DFT results

Compound	Symmetry	System	Theory	Remark	Result	experiment
Co2RhRu	Cm, #8	+2% isotropic strain within the (010) plane	DFT-PBE	doubtful	E(ε) − E(0) 12.00 meV atom⁻¹	-
InN3ScY	P3m1, #156	-	optB88-vdW	doubtful: it includes the strain energy of another functional's geometry	E_form -1.49 eV per atom	-
MoReS4	Pm, #6	uniaxial [100] strain of +0.5%	r2SCAN+D3(BJ)	-	electronic DOS in a window of about ±0.2 eV centered on the Fermi energy 0.501 states/eV per atom; E(ε) − E(0) 0.201 meV atom⁻¹; uniaxial stress σ (positive in tension) 0.706 GPa	-
NiPtSi	F-43m, #216	-	DFT-PBE	-	E_form -0.18 eV per atom	-
rock-salt SnTe	Fm-3m	+2.25% biaxial strain in the (0001) plane	DFT-PBEsol	-	mean atomic volume 31.8 Å^3/atom	unstrained SnTe (Fm-3m): volume 31.45 Å³/atom (diffraction)
N2TiZr	P4/mmm, #123	-	DFT-PBEsol	-	mean atomic volume 10.7 Å^3/atom	-
GeNV3	Cmcm, #63	under an applied pressure of 10 GPa	DFT-PBEsol	-	mean atomic volume 11.0 Å^3/atom	-
Al2Co2O9Y2	Pbam, #55	-	DFT (r2SCAN)	-	magnetic moment 0.00 μB per atom	-
HfSi4Ti3	Pm, #6	(001) biaxial strain, ε_∥ = +1%, ε_⊥ = 0	PET-OMat-S (machine-learned potential)	-	E(ε) − E(0) 3.368 meV atom⁻¹; average in-plane stress (tensile positive) 3.398 GPa	-
RbCoFeF6	C2/m	-	PBE+U	-	E_form -2.69 eV per atom	-
InN2Sc	P4/mmm, #123	under an applied pressure of 6 GPa	SevenNet-0 (machine-learned potential)	-	min. optical phonon freq. at Γ (imag. as negative) 153.1 cm-1	-
CoGeLa2O6	P4/mmm, #123	-	MACE-MPA-0 (machine-learned potential)	-	mean atomic volume 12.1 Å^3/atom	-
WRu3O8	C2/m	-4.5% biaxial strain in the (010) plane	DFT-PBEsol	-	distance from O to its farthest first-shell neighbor 2.043 angstrom; strain perpendicular to the (010) plane 8.343 %	-
Ag2Cl3Cs	Cmcm, #63	-	DFT-PBEsol	-	effective mass of electrons 0.43 m_0	-
AlGa4N6Sc	Cm, #8	uniaxially strained by -3.6% along [001], zero transverse strain	DFT-PBE	-	hole eff. mass (directional harmonic avg.) 0.865 m_0; E(ε) − E(0) 13.71 meV atom⁻¹; uniaxial stress σ (positive in tension) -10.28 GPa	-
BMg2O6V	R3, #146	uniaxially strained by -4.5% along [11-20], zero transverse strain	DFT-PBEsol	doubtful	effective mass of electrons 3.11 m_0	-
PtS5SeSn2	Cm, #8	-	r2SCAN+rVV10	doubtful: it includes the strain energy of another functional's geometry	E_form -0.57 eV per atom	-
AgLiMg2	Fm-3m, #225	uniaxial [111] strain of -0.75%	DFT-PBE	-	mean atomic volume 18.5 Å^3/atom	-
Ge3Si	R3m, #160	-	DFT-PBEsol	-	min. optical phonon freq. at Γ (imag. as negative) 64.60 cm-1	-
PtSi2Zr	Pmc2_1, #26	uniaxial [010] strain of -2%	DFT-PBEsol	-	a-axis lattice constant 3.087 angstrom; unit-cell parameter b 6.781 angstrom; cell length c 6.184 angstrom; mass density 8.785 g/cm3; avg. NN distance r_NN 2.545 angstrom; minimum first-shell coordination distance d_min of Si 2.461 angstrom	-
Co3La2	Cmce, #64	-	DFT-PBE	-	electronic DOS in a window of about ±0.2 eV centered on the Fermi energy 0.954 states/eV per atom; spin polarization ratio near the Fermi energy -27.07 %; max. atomic spin moment m_s 0.914 μ_B	ordered moment 0.35 μB (powder, for Co, neutron diffraction)
In4SSeTe2	P3m1, #156	-3% isotropic strain within the (0001) plane	PBE+D3(BJ)	-	a-axis lattice constant 4.019 angstrom; cell length c 17.32 angstrom; mass density 5.659 g/cm3; avg. NN distance r_NN 2.704 angstrom; minimum first-shell coordination distance d_min of S 2.575 angstrom; distance from S to its farthest first-shell neighbor 2.575 angstrom	-
rock-salt ScN	Fm-3m	-	SevenNet-l3i5 (machine-learned potential)	-	VRH shear modulus G 139.9 GPa; VRH Young's modulus 339.9 GPa; elastic constant C11 373.7 GPa; elastic constant C12 110.8 GPa; elastic constant C44 145.9 GPa; Poisson's ratio from the Hill-averaged bulk and shear moduli 0.214	-
NbW	I4_1/amd, #141	(110) biaxial strain, ε_∥ = -3%, ε_⊥ = 0	DFT-PBE	-	avg. NN distance r_NN 2.718 angstrom; minimum first-shell coordination distance d_min of Nb 2.718 angstrom; distance from Nb to its farthest first-shell neighbor 2.774 angstrom	-